First-principles data

Crystal, Symmetry, System, Method, Result, experiment
Sr10As5ClBr4, R-3m, -, PET-OMat-S (machine-learned potential), Voigt–Reuss–Hill shear modulus 14.98 GPa; isotropic Young's modulus in the Voigt–Reuss–Hill (VRH) scheme 37.61 GPa; stiffness matrix element C11 55.07 GPa; stiffness matrix element C12 16.41 GPa; stiffness matrix element C13 14.66 GPa; stiffness matrix element C33 34.94 GPa, -
Cd2 I1 Sb1, P4/mmm, -, PET-MAD-S 1.6 (machine-learned potential), Voigt–Reuss–Hill shear modulus 13.86 GPa; isotropic Young's modulus in the Voigt–Reuss–Hill (VRH) scheme 37.22 GPa; stiffness matrix element C11 51.38 GPa; stiffness matrix element C12 48.77 GPa; stiffness matrix element C13 18.21 GPa; stiffness matrix element C33 82.05 GPa, -
Ag4 Sc1 Zn3, Im-3m, -, PET-OMat-S (machine-learned potential), Voigt–Reuss–Hill shear modulus 13.34 GPa; isotropic Young's modulus in the Voigt–Reuss–Hill (VRH) scheme 37.82 GPa; stiffness matrix element C11 79.84 GPa; stiffness matrix element C12 75.26 GPa; stiffness matrix element C44 34.25 GPa, -
Hf1 Nb3 Si4, Pmmm, -, PET-OMAD-S (machine-learned potential), Voigt–Reuss–Hill shear modulus 55.18 GPa; isotropic Young's modulus in the Voigt–Reuss–Hill (VRH) scheme 148.0 GPa, -
Al1 B4 Sb5, R3m, -, PET-MAD-S 1.6 (machine-learned potential), Voigt–Reuss–Hill shear modulus 56.84 GPa; isotropic Young's modulus in the Voigt–Reuss–Hill (VRH) scheme 139.5 GPa; stiffness matrix element C11 160.0 GPa; stiffness matrix element C12 37.42 GPa; stiffness matrix element C13 43.54 GPa; stiffness matrix element C33 202.1 GPa, -
Fe2 Pd1 Pt1, Pmmm, -, EAM (force field), Voigt–Reuss–Hill shear modulus 57.65 GPa; isotropic Young's modulus in the Voigt–Reuss–Hill (VRH) scheme 156.9 GPa, -
Ge4 Mg1 O10 Zn1, Amm2, -, r2SCAN, Voigt–Reuss–Hill shear modulus 76.48 GPa; isotropic Young's modulus in the Voigt–Reuss–Hill (VRH) scheme 202.7 GPa; Poisson's ratio from the Hill-averaged bulk and shear moduli 0.325; polycrystalline longitudinal elastic wave velocity vl 7.478 km s⁻¹; transverse wave speed cT in a polycrystalline solid 3.806 km s⁻¹, -
Ag1 Te1 Tl1, Pnma, -, PBEsol, Voigt–Reuss–Hill shear modulus 12.05 GPa; isotropic Young's modulus in the Voigt–Reuss–Hill (VRH) scheme 33.24 GPa; Poisson's ratio from the Hill-averaged bulk and shear moduli 0.380; polycrystalline longitudinal elastic wave velocity vl 2.615 km s⁻¹; transverse wave speed cT in a polycrystalline solid 1.152 km s⁻¹, -
Mn2YNbO6, Cc, -, MACE-MPA-0 (machine-learned potential), Voigt–Reuss–Hill shear modulus 23.70 GPa; isotropic Young's modulus in the Voigt–Reuss–Hill (VRH) scheme 65.98 GPa; Poisson's ratio from the Hill-averaged bulk and shear moduli 0.392; polycrystalline longitudinal elastic wave velocity vl 5.431 km s⁻¹; transverse wave speed cT in a polycrystalline solid 2.287 km s⁻¹; ΘD (elastic) 317.9 K, -
Ca1 O3 Ta1, Pm-3m, -, SevenNet-l3i5 (machine-learned potential), Voigt–Reuss–Hill shear modulus 52.47 GPa; isotropic Young's modulus in the Voigt–Reuss–Hill (VRH) scheme 144.6 GPa; stiffness matrix element C11 394.3 GPa; stiffness matrix element C12 98.97 GPa; stiffness matrix element C44 21.66 GPa; Poisson's ratio from the Hill-averaged bulk and shear moduli 0.378, -
Cd1 Mg1 Te5 Zn3, R3m, -, MACE-MPA-0+D3(BJ) (machine-learned potential), Voigt–Reuss–Hill shear modulus 15.69 GPa; isotropic Young's modulus in the Voigt–Reuss–Hill (VRH) scheme 42.37 GPa; stiffness matrix element C11 72.93 GPa; stiffness matrix element C12 35.62 GPa; stiffness matrix element C13 30.90 GPa; stiffness matrix element C33 83.16 GPa, -
Ti1 W4, R-3m, -, PET-OMat-S (machine-learned potential), Voigt–Reuss–Hill shear modulus 88.12 GPa; isotropic Young's modulus in the Voigt–Reuss–Hill (VRH) scheme 236.7 GPa; stiffness matrix element C11 366.9 GPa; stiffness matrix element C12 195.1 GPa; stiffness matrix element C13 194.8 GPa; stiffness matrix element C33 362.6 GPa, -
Cu1 Hf1 N2, P3m1, -, PET-MAD-S 1.6 (machine-learned potential), Voigt–Reuss–Hill shear modulus 69.38 GPa; isotropic Young's modulus in the Voigt–Reuss–Hill (VRH) scheme 187.4 GPa; stiffness matrix element C11 359.2 GPa; stiffness matrix element C12 131.9 GPa; stiffness matrix element C13 130.1 GPa; stiffness matrix element C33 376.6 GPa, -
In2 N5 Sc2 Y1, Imm2, -, SevenNet-l3i5 (machine-learned potential), Voigt–Reuss–Hill shear modulus 89.88 GPa; isotropic Young's modulus in the Voigt–Reuss–Hill (VRH) scheme 228.8 GPa; Poisson's ratio from the Hill-averaged bulk and shear moduli 0.273; polycrystalline longitudinal elastic wave velocity vl 6.819 km s⁻¹; transverse wave speed cT in a polycrystalline solid 3.813 km s⁻¹; ΘD (elastic) 539.5 K, -
NbAs, I41md, -, LDA, Voigt–Reuss–Hill shear modulus 98.84 GPa; isotropic Young's modulus in the Voigt–Reuss–Hill (VRH) scheme 252.0 GPa; stiffness matrix element C11 305.2 GPa; stiffness matrix element C12 162.1 GPa; stiffness matrix element C13 129.7 GPa; stiffness matrix element C33 244.0 GPa, -
fct CoPt, -, -, PET-OMat-S (machine-learned potential), Voigt–Reuss–Hill shear modulus 99.27 GPa; isotropic Young's modulus in the Voigt–Reuss–Hill (VRH) scheme 244.7 GPa; stiffness matrix element C11 347.7 GPa; stiffness matrix element C12 36.71 GPa; stiffness matrix element C13 96.54 GPa; stiffness matrix element C33 225.1 GPa, "CoPt (phase not stated): Young's modulus = 196.13 GPa (tempered after quenching, partly ordered)"
diamond cubic elemental silicon, Fd-3m, -, LDA, Voigt–Reuss–Hill shear modulus 61.42 GPa; isotropic Young's modulus in the Voigt–Reuss–Hill (VRH) scheme 150.9 GPa; stiffness matrix element C11 154.6 GPa; stiffness matrix element C12 61.56 GPa; stiffness matrix element C44 73.98 GPa, "shear modulus = 66.5 GPa, Young's modulus = 160 GPa (300 K, nominal value), C11 = 165.7 GPa (single crystal, 298 K, adiabatic), C12 = 64 GPa (cubic, single crystal, 298 K, adiabatic), C44 = 79.56 GPa (cubic, single crystal)"
Si3 Sn1, P-4m2, -, MACE-MPA-0 (machine-learned potential), Voigt–Reuss–Hill shear modulus 31.84 GPa; isotropic Young's modulus in the Voigt–Reuss–Hill (VRH) scheme 83.55 GPa; stiffness matrix element C11 119.9 GPa; stiffness matrix element C12 41.73 GPa; stiffness matrix element C13 59.28 GPa; stiffness matrix element C33 107.0 GPa, -
Ga3ScO6, R3, on the lattice of Ga3AlO6, MACE-MPA-0 (machine-learned potential), Voigt–Reuss–Hill shear modulus 91.54 GPa; isotropic Young's modulus in the Voigt–Reuss–Hill (VRH) scheme 246.6 GPa; stiffness matrix element C11 430.9 GPa; stiffness matrix element C12 245.0 GPa; stiffness matrix element C13 192.5 GPa; stiffness matrix element C33 336.0 GPa, -
Ag1 H8 In1 Rb4, Cmmm, -, PET-OMAD-S (machine-learned potential), Voigt–Reuss–Hill shear modulus 6.15 GPa; isotropic Young's modulus in the Voigt–Reuss–Hill (VRH) scheme 15.69 GPa; Poisson's ratio from the Hill-averaged bulk and shear moduli 0.275; polycrystalline longitudinal elastic wave velocity vl 2.526 km s⁻¹; transverse wave speed cT in a polycrystalline solid 1.407 km s⁻¹; ΘD (elastic) 166.8 K, -
Ge4 Pb1 Sn1, P3m1, -, PET-OMat-S (machine-learned potential), Voigt–Reuss–Hill shear modulus 24.69 GPa; isotropic Young's modulus in the Voigt–Reuss–Hill (VRH) scheme 62.41 GPa; stiffness matrix element C11 80.10 GPa; stiffness matrix element C12 28.58 GPa; stiffness matrix element C13 22.41 GPa; stiffness matrix element C33 89.22 GPa, -
SrC2-II, C2/c, -, PBE, Voigt–Reuss–Hill shear modulus 12.08 GPa; isotropic Young's modulus in the Voigt–Reuss–Hill (VRH) scheme 33.25 GPa, -
In2Ga2AsSb3, R3m, -, MACE-MPA-0+D3(BJ) (machine-learned potential), Voigt–Reuss–Hill shear modulus 21.40 GPa; isotropic Young's modulus in the Voigt–Reuss–Hill (VRH) scheme 56.37 GPa; stiffness matrix element C11 86.65 GPa; stiffness matrix element C12 36.09 GPa; stiffness matrix element C13 30.55 GPa; stiffness matrix element C33 94.13 GPa, -
Al1 N3 Sc2, I4/mmm, -, PBEsol, Voigt–Reuss–Hill shear modulus 166.3 GPa; isotropic Young's modulus in the Voigt–Reuss–Hill (VRH) scheme 397.5 GPa; stiffness matrix element C11 445.4 GPa; stiffness matrix element C12 69.49 GPa; stiffness matrix element C13 129.9 GPa; stiffness matrix element C33 408.0 GPa, -
Ag1 Mo1, Pm-3m, -, EAM (force field), Voigt–Reuss–Hill shear modulus 78.68 GPa; isotropic Young's modulus in the Voigt–Reuss–Hill (VRH) scheme 210.7 GPa; Poisson's ratio from the Hill-averaged bulk and shear moduli 0.339; polycrystalline longitudinal elastic wave velocity vl 5.602 km s⁻¹; transverse wave speed cT in a polycrystalline solid 2.764 km s⁻¹; ΘD (elastic) 363.4 K, -
trilithium arsenide (Li3As), P63/mmc, -, PET-OMAD-S (machine-learned potential), Voigt–Reuss–Hill shear modulus 30.01 GPa; isotropic Young's modulus in the Voigt–Reuss–Hill (VRH) scheme 69.78 GPa; stiffness matrix element C11 88.11 GPa; stiffness matrix element C12 17.24 GPa; stiffness matrix element C13 1.29 GPa; stiffness matrix element C33 94.59 GPa, -
Ba1 Cd2 P2, P-3m1, at the lattice parameters of BaCd2As2, PET-OMat-S (machine-learned potential), Voigt–Reuss–Hill shear modulus 24.28 GPa; isotropic Young's modulus in the Voigt–Reuss–Hill (VRH) scheme 58.41 GPa; stiffness matrix element C11 63.93 GPa; stiffness matrix element C12 13.62 GPa; stiffness matrix element C13 17.59 GPa; stiffness matrix element C33 70.35 GPa, -
C1 N4 Ta1 Ti4, Imm2, -, SevenNet-0 (machine-learned potential), Voigt–Reuss–Hill shear modulus 137.9 GPa; isotropic Young's modulus in the Voigt–Reuss–Hill (VRH) scheme 356.1 GPa, -
Al1 As3 In2, I-4m2, -, PBE, Voigt–Reuss–Hill shear modulus 29.27 GPa; isotropic Young's modulus in the Voigt–Reuss–Hill (VRH) scheme 74.42 GPa; stiffness matrix element C11 99.96 GPa; stiffness matrix element C12 22.64 GPa; stiffness matrix element C13 40.95 GPa; stiffness matrix element C33 79.21 GPa, -
Co2 Fe3 Pd1, P-3m1, -, EAM (force field), Voigt–Reuss–Hill shear modulus 62.43 GPa; isotropic Young's modulus in the Voigt–Reuss–Hill (VRH) scheme 168.3 GPa; stiffness matrix element C11 305.1 GPa; stiffness matrix element C12 137.5 GPa; stiffness matrix element C13 110.1 GPa; stiffness matrix element C33 336.9 GPa, -
cubic BZO, Pm-3m, starting from the R3m structure, MACE-MPA-0 (machine-learned potential), Voigt–Reuss–Hill shear modulus 85.48 GPa; isotropic Young's modulus in the Voigt–Reuss–Hill (VRH) scheme 215.4 GPa; stiffness matrix element C11 285.2 GPa; stiffness matrix element C12 81.89 GPa; stiffness matrix element C44 76.12 GPa; energy relative to the Pm-3m phase 0.00 meV per atom, "shear modulus = 103 GPa, Young's modulus = 243 GPa"
H1 O1 Sc1, Fddd, -, PBE, Voigt–Reuss–Hill shear modulus 56.47 GPa; isotropic Young's modulus in the Voigt–Reuss–Hill (VRH) scheme 147.0 GPa, -